Calculated properties

At the DFT (PBE) level, TaNb2Mn3B3 in Pmma shows a largest atomic spin magnetic moment of 0.050 Bohr magnetons.
At the DFT (PBE) level, Sc2Ti5Ni21 in P-3m1 shows a largest atomic spin magnetic moment of 0.000 Bohr magnetons.
At the LDA+U level, NaKNiF4 in I4mm (+2.4% biaxial strain in the (001) plane, other dimensions held) shows a largest atomic spin magnetic moment of 1.760 Bohr magnetons.
According to mBJ, lead nickel tungstate in I4/m has a largest atomic spin magnetic moment of 1.804 Bohr magnetons.
At the AM05 level, MnZrO3 in R-3 shows a largest atomic spin magnetic moment of 4.375 Bohr magnetons.
At the DFT (PBE) level, MnFeAs in P-62m (+1.5% biaxial strain in the (10-10) plane) shows a largest atomic spin magnetic moment of 3.030 Bohr magnetons, an E(ε) − E(0) of 4.493 meV per atom and an average in-plane stress (σ_xx + σ_yy)/2 (tensile > 0) of 3.541 GPa. In the lab, unstrained MnFeAs (tetragonal, P4/nmm) shows an ordered moment of 3.6 μB (for Mn, 290 K).
According to DFT (PBEsol), a free-standing 2D crystal of AlCoP2S6 has a largest atomic spin magnetic moment of 1.615 Bohr magnetons.
According to PBE+U, MgNiFe4O8 in R3m has a largest atomic spin magnetic moment of 4.190 Bohr magnetons.
At the DFT (PBE) level, NiSn3Sb in P42/mnm shows a largest atomic spin magnetic moment of 0.000 Bohr magnetons.
According to DFT (PBEsol), Cs4LiFeBr8 in P4/mmm (+4.5% biaxial strain in the (001) plane) has a largest atomic spin magnetic moment of 2.568 Bohr magnetons, an E(ε) − E(0) of 6.427 meV per atom and an average in-plane stress (σ_xx + σ_yy)/2 (tensile > 0) of 0.562 GPa.
According to HSE06+D3(BJ), vanadium(III) oxychloride in Pmmn (+2.25% biaxial strain in the (001) plane, other dimensions held) has a largest atomic spin magnetic moment of 1.554 Bohr magnetons. As measured, unstrained VOCl (orthorhombic, Pmmn) has an ordered moment of 1.48 μB (for V, 4 K).
At the DFT (PBEsol) level, SrTi2ZrO6 in P4/mmm (remark: doubtful) shows a largest atomic spin magnetic moment of 0.000 Bohr magnetons.
According to TPSS, thallium manganese fluoride in Pm-3m (+2.25% uniaxial strain along [001], other dimensions held) has a largest atomic spin magnetic moment of 4.494 Bohr magnetons. In experiments on unstrained TlMnF3 (Pm-3m), the ordered moment is 4.9 μB (for Mn, neutron powder diffraction).
According to DFT (PBE), La2Mn3Al9 in Cmcm has a largest atomic spin magnetic moment of 2.640 Bohr magnetons.
According to mBJ, ScNiBi in F-43m (on the lattice of ScNiSb) has a largest atomic spin magnetic moment of 0.000 Bohr magnetons.
At the r2SCAN meta-GGA level, MnFe2Al in I4/mmm (+1.5% biaxial strain in the (100) plane) shows a largest atomic spin magnetic moment of 3.581 Bohr magnetons.
At the DFT (PBE) level, Ca2MnIn8 in P4/mmm shows a largest atomic spin magnetic moment of 3.270 Bohr magnetons.
According to rev-vdW-DF2, WVSe2Te2 in P-6m2 (spins alternating (0001) planes) has a largest atomic spin magnetic moment of 0.748 Bohr magnetons and an energy relative to the ferromagnetically initialized configuration of -0.19 meV per V atom.
At the DFT-LDA level, HMnO2 in Pmn21 (remark: not the ground state) shows a largest atomic spin magnetic moment of 3.626 Bohr magnetons.
At the DFT-LDA level, La2Co2O3Se2 in I4/mmm (spins alternating (101) planes) shows a largest atomic spin magnetic moment of 1.322 Bohr magnetons. Experimentally, La2Co2O3Se2 (I4/mmm) has an ordered moment of 3.29 μB (for Co, neutron powder diffraction).
According to DFT (PBE), LuMn6Sn4Ge2 in P6/mmm has a largest atomic spin magnetic moment of 2.260 Bohr magnetons.
At the vdW-DF2 level, FeAlF5 in Immm (+2.25% uniaxial strain along [010], other dimensions held) shows a largest atomic spin magnetic moment of 3.699 Bohr magnetons, an E(ε) − E(0) of 2.556 meV per atom and a σ (uniaxial, tension positive) of 2.878 GPa.
According to DFT (PBEsol), yavapaiite-type BaMoP2O8 (+1.6% biaxial strain in the (001) plane, other dimensions held) (remark: doubtful: differences from other cells or methods may come from unequal k-meshes, smearings or other settings) has a largest atomic spin magnetic moment of 1.664 Bohr magnetons. Measurements on BaMoP2O8 (C2/m) find an ordered moment of 1.42 μB (for Mo, with a calculated covalent form factor, at 1.5 K, by neutron diffraction, on a powder).
At the PBE+U level, Bi2CoNiO6 in C2/c shows a largest atomic spin magnetic moment of 1.750 Bohr magnetons.
At the r2SCAN meta-GGA level, Cu2SiO4 in I-42m (remark: not the ground state) shows a largest atomic spin magnetic moment of 0.689 Bohr magnetons.
According to HSE06 hybrid DFT, neodymium monosulfide in Fm-3m has a largest atomic spin magnetic moment of 2.938 Bohr magnetons.
At the r2SCAN meta-GGA level, BaZn3Mn4O12 in Im-3 shows a largest atomic spin magnetic moment of 2.950 Bohr magnetons.
At the r2SCAN meta-GGA level, Cd3CoNiO6 in R-3c shows a largest atomic spin magnetic moment of 1.040 Bohr magnetons.
At the rev-vdW-DF2 level, CdPb3Cu2O6 in P4mm (on the lattice of CdSn3Cu2O6) (remark: doubtful) shows a largest atomic spin magnetic moment of 0.110 Bohr magnetons.
According to r2SCAN meta-GGA, EuNi2As2 in I4/mmm has a largest atomic spin magnetic moment of 6.443 Bohr magnetons.
At the DFT (PBE) level, HfTi2VO8 in Cmmm shows a largest atomic spin magnetic moment of 0.837 Bohr magnetons.
At the DFT (PBEsol) level, Ba2RuPbO6 in P4/mmm (+3.6% uniaxial strain along [100]) shows a largest atomic spin magnetic moment of 1.874 Bohr magnetons, an E(ε) − E(0) of 10.53 meV per atom and a σ (uniaxial, tension positive) of 6.458 GPa.